Simulation summary

At the HSE06 level, In3Rh2 (P-3m1, No. 164) (pressurized to 4 GPa) (remark: without LO-TO splitting) shows a highest-frequency Γ mode without LO–TO splitting of 209 cm^-1.
At the HSE06 level, cadmium orthosilicate (I4/mmm, No. 139) (lattice parameters set to Sr2SiO4 values) (remark: without LO-TO splitting) shows a highest-frequency Γ mode without LO–TO splitting of 599 cm^-1.
According to Stillinger-Weber (force field), Hg3Cd2S3Se2 (Imm2, No. 44) ((001) biaxial strain, ε = +1.2%) (remark: without LO-TO splitting) has a highest-frequency Γ mode without LO–TO splitting of 353 cm^-1.
At the PBEsol level, Hg3Cd3Se5Te (P3m1, No. 156) ((10-10) biaxial strain, ε∥ = -1.5%, ε⊥ = 0) (remark: without LO-TO splitting) shows a highest-frequency Γ mode without LO–TO splitting of 195 cm^-1.
According to PET-OMat-S (machine-learned potential), CoGeN2 (P63/mmc) (remark: without LO-TO splitting) has a highest-frequency Γ mode without LO–TO splitting of 670 cm^-1.
According to PBEsol, CaTi2O4-type magnesium aluminum oxide (-0.5% axial strain in the [001] direction) (remark: without LO-TO splitting) has a highest-frequency Γ mode without LO–TO splitting of 793 cm^-1. Experimentally, unstrained MgAl2O4 (cubic spinel, Fd-3m) has a highest zone-centre phonon of 768 cm⁻¹ (single crystal, confocal Raman).
At the PBEsol level, Cs2O8IBr (I-4m2, No. 119) ((001) biaxial strain, ε∥ = +1.5%, ε⊥ = 0) (remark: without LO-TO splitting) shows a highest-frequency Γ mode without LO–TO splitting of 866 cm^-1.
According to PBEsol, Mo3NbTa2 (R-3m, No. 166) (remark: without LO-TO splitting) has a highest-frequency Γ mode without LO–TO splitting of 377 cm^-1.
At the PBEsol level, rock-salt potassium fluoride (remark: without LO-TO splitting) shows a highest-frequency Γ mode without LO–TO splitting of 183 cm^-1. As measured, it has a highest zone-centre phonon of 185.8 cm⁻¹.
At the HSE06 level, NiLaGe3 (I4mm, No. 107) (remark: without LO-TO splitting) shows a highest-frequency Γ mode without LO–TO splitting of 245 cm^-1.
At the HSE06+D3(BJ) level, 3R-TaS2 (R3m) (-1% uniaxial strain along [0001]) (remark: without LO-TO splitting) shows a highest-frequency Γ mode without LO–TO splitting of 425 cm^-1. In the lab, unstrained TaS2 (2H, P63/mmc) shows a highest zone-centre phonon of 400 cm⁻¹ (Raman spectroscopy).
At the r2SCAN level, MgZn2Ge3As6 (C2) (on the lattice of Zn2CdGe3As6) (remark: without LO-TO splitting) shows a highest-frequency Γ mode without LO–TO splitting of 327 cm^-1.